DFT results

PBEsol run on Rb2ZrBr6 (I4/m), Ba atom occupying a Rb lattice site, 1 of 8 replaced finished: ΔE_sub = -0.83 eV
r²SCAN run on USSe (Pnma) finished: largest atomic spin magnetic moment = 1.926 Bohr magnetons
rev-vdW-DF2 run on In4Se3S (P1) finished: hole effective mass (harmonic mean over directions) = 0.267 m_e, ΔH_mix relative to InSe (C2/m) and InS (C2/m) = 3.672 meV per atom
HISS run on V4ZnC2S (P-6m2) finished: electronic DOS in a window of about ±0.4 eV centered on the Fermi energy = 0.426 states/eV per atom
vdW-DF3-opt1 run on HfNbPd, (100) film, about 8 Å thick (on the ordered crystal's own axes) finished: calculated VBM–CBM gap = 0.00 eV
r²SCAN run on YSc3In2N6 (Pm), Pb atom occupying an In lattice site (site 2 of 2), 1 of 4 replaced finished: ΔE_sub = 2.94 eV
HSE06 run on InBNP(010) slab (Cm), 4.5 Å thick finished: ionization potential = 5.17 eV
r²SCAN run on InAl3P4 (R3m), neutral P vacancy (site 2 of 4), 32-atom supercell finished: mean outward NN displacement Δr around the defect = -0.107 Å, maximum host-atom displacement = 0.353 Å
r²SCAN run on Au5Cu3 (Cmmm), Cd atom occupying an Au lattice site (site 1 of 3), 1 of 20 replaced finished: electronic DOS in a window of about ±0.4 eV centered on the Fermi energy = 0.277 states/eV per atom
rigid-ion Morse (force field) run on SrZnO2 (Cmcm) finished: V/N = 13.9 Å³ per atom; vs experimental value: SrZnO2 (Pnma): volume 13.90 Å³/atom (diffraction)
evGW0@r2SCAN run on SiO2 (P212121), Te substituting for Si (site 1 of 2), 1 in 8 finished: calculated width of the largest electronic gap close to E_F = 6.978 eV, calculated HOMO-LUMO energy gap ΔE_HL = 6.978 eV; vs experimental value: undoped SiO2 (phase not stated): band gap 9.0 eV (300 K)
r²SCAN run on Mg2Cd3ZnS6 (P3m1), Cu atom occupying a Cd lattice site (site 1 of 3), 1 of 12 replaced finished: ΔE_sub = 1.74 eV